DFT results

r2SCAN predicts that Mn6Zn2CN [P4/mmm] (remark: the magnetic order is undecided) has a largest atomic moment of 3.27 μB, a magnetisation of 0.54 T, a size of the spin polarisation at Fermi level of 15 % and a lead of parallel spins over the best other order of -18 meV per magnetic atom.
r2SCAN+U gives Cu2NiO2 [C2/c] a largest atomic moment of 1.58 μB, a magnetisation of 0.00 T and a lead of parallel spins over the best other order of -2 meV per magnetic atom.
r2SCAN predicts that La2GdO3 [Immm] has a largest atomic moment of 6.90 μB, a magnetisation of 0.00 T, a size of the spin polarisation at Fermi level of 0.00 % and a lead of parallel spins over the best other order of -13 meV per magnetic atom.
r2SCAN+rVV10 predicts that SmMnSi [P4/nmm] (remark: 4f moments left out) has a largest atomic moment of 3.62 μB, a magnetisation of 0.00 T, a size of the spin polarisation at Fermi level of 0.00 % and a lead of parallel spins over the best other order of -112 meV per magnetic atom.
In the lab, Ba2NiOsO6 (P-3m1) shows an ordered moment of 1.47 μB (for Ni, 5 K, neutron powder diffraction) and a saturation moment per atom of 0.071 μB (powder, 5 K, SQUID isothermal magnetization). r2SCAN gives Ba2NiOsO6 [P-3m1] (remark: the magnetic order is undecided) a largest atomic moment of 1.73 μB, a magnetisation of 0.23 T, a size of the spin polarisation at Fermi level of 100 % and a lead of parallel spins over the best other order of -5 meV per magnetic atom.
r2SCAN+U predicts that Ni4TiGeO8 [Cm] has a largest atomic moment of 1.65 μB, a magnetisation of 0.32 T and a lead of parallel spins over the best other order of -17 meV per magnetic atom.
r2SCAN predicts that Ce3Pt3Bi4 [I-43d] (remark: the magnetic order is undecided) has a largest atomic moment of 0.85 μB, a magnetisation of 0.04 T, a size of the spin polarisation at Fermi level of 11 % and a lead of parallel spins over the best other order of -52 meV per magnetic atom.
HSE06 gives AgSnF6 [P-1] (remark: the magnetic order is undecided) a largest atomic moment of 0.67 μB and a magnetisation of 0.00 T.
r2SCANh gives Li3Ni5O10 [P1] a largest atomic moment of 1.67 μB, a magnetisation of 0.00 T and a lead of parallel spins over the best other order of -2 meV per magnetic atom.
r2SCAN+U gives Fe2WO6 [Pbcn] a largest atomic moment of 3.80 μB, a magnetisation of 0.00 T and a lead of parallel spins over the best other order of -223 meV per magnetic atom.
r2SCAN predicts that Fe5Co2 [R-3m] has a largest atomic moment of 3.00 μB, a magnetisation of 2.51 T, a size of the spin polarisation at Fermi level of 4 % and a lead of parallel spins over the best other order of 199 meV per magnetic atom.
r2SCAN predicts that U2RuC2 [I4/mmm] has a largest atomic moment of 0.88 μB, a magnetisation of 0.00 T and a size of the spin polarisation at Fermi level of 0.00 %.
r2SCAN+rVV10 gives Sc2Si [Pnma] a largest atomic moment of 0.49 μB, a magnetisation of 0.35 T, a size of the spin polarisation at Fermi level of 15 % and a lead of parallel spins over the best other order of 26 meV per magnetic atom.
r2SCAN predicts that Ti5Al2Sn [I4/mmm] (remark: the magnetic order is undecided) has a largest atomic moment of 0.37 μB, a magnetisation of 0.00 T, a size of the spin polarisation at Fermi level of 0.00 % and a lead of parallel spins over the best other order of -3 meV per magnetic atom.
Measurements on MnCoGe (Pnma) find an ordered moment of 3.54 μB (for Mn, 1.2 K, neutron powder diffraction) and a saturation moment per atom of 1.287 μB (orthorhombic TiNiSi-type, literature measurement). r2SCAN predicts that TiNiSi-type MnCoGe has a largest atomic moment of 3.54 μB, a magnetisation of 1.20 T, a size of the spin polarisation at Fermi level of 85 % and a lead of parallel spins over the best other order of 52 meV per magnetic atom.
r2SCAN+rVV10 predicts that Ba2NiGa [R3m] has a largest atomic moment of 0.06 μB, a magnetisation of 0.00 T and a size of the spin polarisation at Fermi level of 0.00 %.